ordered Sn0.25Si0.75 [P-4m2]
functional: PBEsol
remark: doubtful: the gap is so narrow that the bands may be crossed or inverted
calculated Eg (direct): 0.405 eV

antifluorite disodium oxide, -2% uniaxial strain along [001]
functional: HSE06
calculated Eg (direct): 3.440 eV

ordered Mg0.5Zn0.5O [R-3m], +4.5% biaxial strain in the (0001) plane, other dimensions held
functional: PBEsol
calculated Eg (direct): 2.366 eV
experiment: Mg0.5Zn0.5O (alloy, P63mc): band gap = 4.5 eV (film)

antiperovskite Ca3PbO
functional: HSE06
calculated Eg (direct): 0.392 eV